Task: estimate the PET-OMat-S (machine-learned potential) result for NaLiBa2P2 [P-62m].
Answer: G_H 12.17 GPa, Young's modulus (Voigt–Reuss–Hill average) 32.62 GPa, elastic constant C11 41.51 GPa, elastic constant C12 33.27 GPa, elastic constant C13 21.89 GPa and elastic constant C33 70.47 GPa

Task: estimate the r²SCAN result for NiMn2Li3O6 [C2/m, No. 12].
Answer: net magnetic moment μ 0.00 μ_B/atom

Q: What does PBE give for InScO3 [C2/m] (on the lattice of InGaO3)?
A: The average nearest-neighbor distance ⟨d_NN⟩ is 2.024 Å and the average nearest-neighbor distance at the 6-coordinate Sc site is 2.122 Å.

Task: estimate the LAK result for Sn2GeSi [P-4m2, No. 115] (ε_[110] = -0.5%, uniaxial).
Answer: energy difference ΔE with respect to the unstrained lattice 0.169 meV/atom and σ (uniaxial, tension positive) -0.369 GPa

Q: What does r²SCAN give for HfZrTi2Si4 [Pmmm] (at 20 GPa)?
A: The density of states within about 0.2 eV of the Fermi energy is 0.476 states/eV per atom.

Task: estimate the rSCAN result for Sr2MgGe2O7 [P-421m].
Answer: electron band mass 0.42 m0

Q: What does EAM (force field) give for copper dialuminide [I4/mmm, No. 139] ((001)-plane biaxial strain: -1.2%)?
A: The energy difference ΔE with respect to the unstrained lattice is 2.210 meV/atom and the average in-plane normal stress (+ tensile, − compressive) is -2.246 GPa.

Task: estimate the PBE result for Fe10YGe2 [Immm, No. 71].
Answer: formation energy from the elements -0.15 eV/atom

Q: What does GFN1-xTB (tight binding) give for NbW6 [Fmmm] (-0.5% uniaxial strain along [001])?
A: The average volume per atom is 16.9 A^3/atom.

Task: estimate the PBE result for magnesium titanium trioxide [P4mm, No. 99] (remark: doubtful).
Answer: reciprocal of the direction-averaged inverse hole effective mass 1.443 m0

Q: What does PET-OMat-S (machine-learned potential) give for molybdenum mononitride [P6_3/mmc, No. 194] (biaxially strained by +1.6% in the (0001) plane, cell otherwise fixed)?
A: The energy difference ΔE with respect to the unstrained lattice is 12.63 meV/atom and the average in-plane normal stress (+ tensile, − compressive) is 12.06 GPa.

Q: What does PBE+D3(BJ) give for BiI2 [I4/mmm]?
A: The density is 7.614 g/cm3, the average nearest-neighbor distance ⟨d_NN⟩ is 3.359 Å, the unit-cell edge length a is 3.811 Å, the c-axis length is 13.90 Å and the average nearest-neighbor distance at the 8-coordinate Bi site is 3.359 Å.

Q: What does PET-OMAD-S (machine-learned potential) give for Mg3CdS2Se2 [Cmm2, No. 35] ((001)-plane biaxial strain: +0.75%)?
A: The energy difference ΔE with respect to the unstrained lattice is 0.373 meV/atom and the average in-plane normal stress (+ tensile, − compressive) is 0.309 GPa.

Task: estimate the r²SCAN result for BeCd5S3Se3 [P3m1, No. 156].
Answer: bulk modulus B 58 GPa

Q: What does PBE give for zinc-blende GaP [F-43m]?
A: The average volume per atom is 20.8 A^3/atom.
Experiment gives GaP (F-43m) a volume of 20.24 Å³/atom (diffraction).

Task: estimate the EAM (force field) result for Pt5CoFe6 [P4/mmm, No. 123].
Answer: average volume per atom 12.5 A^3/atom